At the r2SCAN meta-GGA level, orthorhombic NaIO4 (Pnc2) shows a formation enthalpy of -0.7 eV/atom. In the lab, NaIO4 (I41/a) shows a formation enthalpy of -429.3 kJ/mol (298.15 K).
At the HSE06 hybrid DFT level, rhombohedral Li3P7 (R3m) shows a computed energy gap of 2.6 eV.
According to r2SCAN meta-GGA, monoclinic Hf2GeO6 (C2/c) has a formation enthalpy of -3.1 eV/atom.
At the r2SCAN+rVV10 level, Cs2Hg3Te4 (P42/mbc) shows an O2 uptake by weight in the first reaction step of 1.7 %.
According to DFT (PBE), CsGaSe2 (C2/c) has a net magnetization of 0.0 μ_B/atom.
At the r2SCAN meta-GGA level, tetragonal Zr2Co (I4/mcm) (spin polarization neglected) shows a formation enthalpy of -0.2 eV/atom. When Zr2Co (I4/mcm) is measured, the formation enthalpy is -79.19 kJ/mol, or -0.2736 eV/atom (298 K, direct synthesis calorimetry).
According to DFT (PBE), orthorhombic Ta2Si (Pnma) has a V/N of 16 Å³ per atom.
At the DFT (PBE) level, BaIrAl4Si2 (P4/mmm) shows a mass per unit volume of 5.30 g/cm³, an energy above the convex hull of competing phases of -41 meV atom⁻¹, an E_coh of 4.55 eV/atom and a N(EF) of 0.28 per eV per atom.